Simulation summary

[r2SCAN] nickel pyrovanadate (space group C2/c), in the unit cell of Zn2V2O7: mean distance to the closest neighbouring atom = 1.745 Å, avg. NN distance at the Ni site (5 neighbors) = 1.996 Å
[PBEsol] Sc2PdSb3 (space group P-4m2) (remark: doubtful): DOS within ~0.2 eV of E_F = 0.645 states/eV per atom
[TM] ScAuPd (space group P4/mmm): volume per atom = 17.3 A^3/atom
[PBEsol] Ta5Nb2 (space group I4/mmm), ε_biax = -3% in the (001) plane (remark: doubtful: the k-mesh, or the interpolation on it, may be too coarse): DOS within ~0.2 eV of E_F = 1.337 states/eV per atom
[SevenNet-0+D3(BJ) (machine-learned potential)] CaS2C2O6Br6 (space group R-3): G_Hill = 6.40 GPa, aggregate Young's modulus Y (VRH) = 17.30 GPa, C11 = 41.82 GPa, C12 = 14.66 GPa, C13 = 9.23 GPa, C33 = 28.94 GPa
[optB88-vdW] C5H4Br2OS2 (space group C2/c): hole effective mass (harmonic mean over directions) = 1.147 m_e
[r2SCAN] Ba4NiAsO8 (space group Cmmm), in the unit cell of Ba4NiSbO8: net magnetization = 0.07 μB/atom
[PBEsol] Ge4Si7C (space group Pm): volume per atom = 18.9 A^3/atom
[HSE06] perovskite MgGeO3 (space group Pnma): computed E_gap = 4.99 eV; vs experiment: MgGeO3 (Pbca): optical gap = 5.68 eV (polycrystal, 295 K, diffuse reflectance)
[HSE12] calcium silicon nitride (space group I-42d): average electron effective mass = 1.10 m_e
[PET-OMat-S+D3(BJ) (machine-learned potential)] Ca4Sn2S3O5 (space group Pm): volume per atom = 17.4 A^3/atom
[MACE-MPA-0 (machine-learned potential)] Ti4CoRh (space group P4/mmm) (remark: without LO-TO splitting): highest optical phonon frequency at Γ = 326 cm-1
[BEEF-vdW] MoW7 (space group P4/mmm): volume per atom = 16.2 A^3/atom
[HISS] CuAuNiSn2 (space group P3m1): minimum optical phonon frequency ω_min at the Γ point (imaginary modes negative) = 63.20 cm-1
[HISS] Ru2Mn (space group P-3m1), in the unit cell of Fe2Mn: DOS within ~0.2 eV of E_F = 0.568 states/eV per atom, spin polarization ratio near the Fermi energy = -32.32 %, largest single-site spin moment (m_max) = 3.459 μ_B
[r2SCAN] AuNi2InSb (space group P3m1): C33 = 191.1 GPa, C44 = 43.87 GPa, Voigt-Reuss-Hill Poisson ratio ν_VRH = 0.344, aggregate compressional wave velocity V_P = 4.120 km s⁻¹, polycrystalline transverse sound velocity = 2.007 km s⁻¹, Debye characteristic temperature from elastic data = 261.2 K
[r²SCAN+rVV10] GaBN2 (space group Aem2), at a pressure of 1 GPa: volume per atom = 10.4 A^3/atom
[PBEsol+SOC] tin telluride (space group P6_3/mmc) (remark: doubtful: it includes the strain energy of another functional's geometry): energy relative to the I4/mmm phase = -24.51 meV per atom
[EV93] NbMo3Co3 (space group P-6m2), uniaxial strain ε = -0.75% along [11-20]: DOS within ~0.2 eV of E_F = 0.996 states/eV per atom
[MACE-MPA-0 (machine-learned potential)] Fe4Rh5Zn (space group P4/mmm): minimum optical phonon frequency ω_min at the Γ point (imaginary modes negative) = 68.39 cm-1
[PBEsol] Mo2FeGaN (space group P4/mmm): bulk modulus B_0 = 255 GPa
[HSE06] Pd6Co (space group C2/m): computed E_gap = 0.00 eV
[v2-sregTM] ZrMoSe2Te2 (space group P2/m): DOS within ~0.2 eV of E_F = 0.563 states/eV per atom, spin polarization ratio near the Fermi energy = -0.52 %, largest single-site spin moment (m_max) = 0.858 μ_B
[LDA] GaAlSe3 (space group Cmc2_1), +2% strain along [001], no Poisson relaxation: computed E_g^dir = 0.747 eV
[GFN1-xTB (tight binding)] Cu4Cl2IBr (space group I-4): volume per atom = 23.8 A^3/atom
[PBEsol] Fe2CoPt2Ni (space group P4mm): DOS within ~0.2 eV of E_F = 1.007 states/eV per atom, spin polarization ratio near the Fermi energy = -64.06 %, G_Hill = 110.3 GPa, aggregate Young's modulus Y (VRH) = 285.5 GPa, C11 = 441.6 GPa, C12 = 94.05 GPa
[HSE06] WFeRu6 (space group P4/mmm) (remark: not the ground state): net magnetization = 0.04 μB/atom
[PBEsol] AgIn3Sb3 (space group I4mm), at a pressure of 3 GPa: volume change = -4.640 %
[r2SCAN] MoPd5 (space group Cmmm): DOS within ~0.2 eV of E_F = 0.802 states/eV per atom
[MVS] Ag3Au5Al6 (space group Amm2), at a pressure of 2.5 GPa (remark: doubtful): DOS within ~0.4 eV of E_F = 0.194 states/eV per atom
[PBEsol] La2Pt2Pd2P3 (space group I-4m2): formation enthalpy = -1.21 eV/atom
[PBEsol] Pb5STe4 (space group R-3m), +2.25% biaxial strain in the (11-20) plane, other dimensions held: computed E_gap = 0.50 eV